DFT results

Crystal, Space group, Functional, V/N [A^3/atom], experiment
orthorhombic CsCu5S3, -, r²SCAN+rVV10, 18, volume 18.95 Å³/atom (diffraction)
Zr2Mn3Ni, P63/mmc, DFT (r2SCAN), 16, -
magnesium metaniobate, P21/c, DFT (r2SCAN), 12, MgNb2O6 (Pbcn): volume 11.31 Å³/atom (diffraction)
BaSrZrNbO6, P4mm, DFT (r2SCAN), 14, -